rhombohedral InSnBr3 (space group R-3), (10-10) face, 8.9 Å slab; PBEsol; average distance from each atom to its closest neighbor 2.799 Å; distance between the top and bottom atomic planes of the slab 7.790 Å; shortest interatomic distance d_min 2.658 Å
monoclinic TiSnS2Se2 (space group Cm), neutral Va_{Sn} defect (next to 4 S and 2 Se), 36 atoms per supercell; HSE06; density of states within about 0.4 eV of the Fermi energy 0.061 states/eV per atom
CaCr2HfO6 (space group R3), neutral O vacancy (4-fold site), 40-atom cell; HISS; calculated max. energy gap near EF 3.449 eV; calculated energy separation between the highest filled and lowest empty states 3.449 eV; M_tot per cell 0.000 μ_B; maximum spin magnetic moment on a single atom 2.994 μ_B
zircon-type LaVO4, Zn_{V} defect, 1-in-6 replacement; HSE06; calculated max. energy gap near EF 2.898 eV; calculated energy separation between the highest filled and lowest empty states 1.126 eV; M_tot per cell 3 μ_B; maximum spin magnetic moment on a single atom 0.618 μ_B [measured: undoped LaVO4 (monoclinic monazite, P21/c): band gap 3.5 eV (powder)]
1T-PtS2, Re_{Pt} defect, 1-in-9 replacement; rev-vdW-DF2; substitution energy 1.33 eV
orthorhombic Au5Ag2Al (space group Pbam), (100) face, 5.6 Å slab; r2SCAN; density of states within about 0.2 eV of the Fermi energy 0.363 states/eV per atom
Co7Cu3 (space group P3m1); EAM (force field); c44 53.79 GPa; VRH Poisson's ratio 0.327
orthorhombic Ag2S (space group P212121), (001) face, 10.6 Å slab; PET-OMAD-S (machine-learned potential); surface formation energy 0.41 J m-2
Zr2VS4Te2, Cl substituting for Te (next to 2 V and 1 Zr) in a sheet, 1 in 6; HSE06; density of states within about 0.4 eV of the Fermi energy 0.119 states/eV per atom; DOS spin polarization near EF 49.42 %; M_tot per cell 4.847 μ_B; maximum spin magnetic moment on a single atom 1.826 μ_B
monoclinic NaLiZnSe2 (space group C2/m); AM05 (remark: doubtful: it includes the strain energy of another functional's geometry); ΔHf -0.95 eV per atom
Sr2IrPt3Ge4 (space group P-4m2); HSE06; density of states within about 0.4 eV of the Fermi energy 0.334 states/eV per atom
orthorhombic V5Ni (space group Cmmm); PBEsol; density of states within about 0.2 eV of the Fermi energy 1.135 states/eV per atom; GH 62.68 GPa; polycrystalline Young's modulus (Hill) 170.7 GPa; VRH Poisson's ratio 0.362; polycrystalline longitudinal elastic wave velocity vl 6.443 km/s; transverse sound velocity vt of the polycrystalline aggregate 2.998 km/s
In2S3 (space group Fddd), neutral In vacancy (site 2 of 2), 40-atom cell; r2SCAN; mean outward displacement of first-shell atoms from the defect site 0.138 Å; max. displacement of host atoms 0.252 Å
orthorhombic FrGaP (space group Immm), neutral Ga_{P} defect, 30 atoms per supercell; HISS; density of states within about 0.4 eV of the Fermi energy 0.118 states/eV per atom
trigonal Li2BaCaP2 (space group P-3m1), (11-20) face, 8.8 Å slab; LDA; electron affinity 1.75 eV
orthorhombic SrO2 (space group Immm), (001) face, 9.7 Å slab; GW (G₀W₀@r2SCAN) (remark: doubtful); calculated Eg (direct) 4.462 eV
monoclinic Yb9Si13Ge2 (space group Cm), pair arrangement: intermediate; HSE06 (remark: doubtful: it includes the strain energy of another functional's geometry); pair binding energy (negative = bound) 0.022 eV
monoclinic AlGa7Ge4O20 (space group P2); r2SCAN; theoretical density 4.777 g/cm^3; average distance from each atom to its closest neighbor 1.805 Å; lattice parameter a 8.117 Å; lattice constant b 5.831 Å; lattice constant c 8.267 Å; ∠(a, c) of the conventional cell 90.30 degrees
ZrFe4SiGe (space group Cmmm); HSE06 (remark: doubtful); V/N 14.4 Å3/atom
C15 NbCo2, Cd_{Nb} defect, 1-in-8 replacement; TM; density of states within about 0.4 eV of the Fermi energy 1.392 states/eV per atom; DOS spin polarization near EF -14.11 %; M_tot per cell 19.17 μ_B; maximum spin magnetic moment on a single atom 1.209 μ_B
trigonal Nb4Mo5 (space group P-3m1), neutral Va_{Mo} defect (next to 1 Mo and 7 Nb), 36 atoms per supercell; HSE06; density of states within about 0.4 eV of the Fermi energy 0.512 states/eV per atom
RuIr2Co2, (0001) surface slab, about 10 Å thick, orientation given in the ordered crystal's axes, with rhodium in place of the outermost iridium; r2SCAN; density of states within about 0.2 eV of the Fermi energy 1.016 states/eV per atom; DOS spin polarization near EF -26.16 %; maximum spin magnetic moment on a single atom 2.225 μ_B
ScInO (space group R-3m); HSE06 (remark: doubtful: it includes the strain energy of another functional's geometry); ΔHf -2.15 eV per atom
tetragonal Sc5MnCu4 (space group P4/mmm), (101) face, 12.5 Å slab; EV93; density of states within about 0.2 eV of the Fermi energy 0.846 states/eV per atom; DOS spin polarization near EF -12.37 %; maximum spin magnetic moment on a single atom 2.765 μ_B
tetragonal Tl6SI4 (space group P4/mnc), neutral Va_{Tl} defect (site 2 of 2), 44 atoms per supercell; HSE06 (remark: doubtful: a missing or small moment may come from starting with too little spin, or none); calculated max. energy gap near EF 2.167 eV; calculated energy separation between the highest filled and lowest empty states 0.000 eV [measured: undoped Tl6SI4 (P4/mnc): band gap 2.1 eV]
Nb4Mo3Cr (space group P4/mmm); MACE-MPA-0 (machine-learned potential); lowest Γ-point phonon frequency excluding acoustic modes (imaginary reported as negative) 55.37 1/cm
BaLaNiBiO6 (space group Cm), neutral O vacancy (site 3 of 4), 30-atom cell; HSE06 (remark: doubtful: the cells may be in different spin or electronic states, so their differences needn't come from the stated change); M_tot per cell 6 μ_B
RhNi3Se8 (space group P-3m1); r2SCAN+rVV10; c33 54.78 GPa; c44 13.71 GPa; VRH Poisson's ratio 0.298
hexagonal CrNi5 (space group P-62m), (10-10) face, 3.7 Å slab; r2SCAN; density of states within about 0.2 eV of the Fermi energy 0.871 states/eV per atom; DOS spin polarization near EF -43.25 %; maximum spin magnetic moment on a single atom 2.765 μ_B
orthorhombic Ca4AuSnN2 (space group Amm2), (110) face, 7.1 Å slab; HSE06; work function φ 3.38 eV
orthorhombic Y2Au3Zn4Al (space group C222), Cd_{Au} defect (8-fold site), 1-in-9 replacement; HISS; density of states within about 0.4 eV of the Fermi energy 0.372 states/eV per atom
LaAg4Al2, (100) film, about 10 Å thick (on the ordered crystal's own axes), with Au for the outermost Ag; PBEsol; work function φ 4.28 eV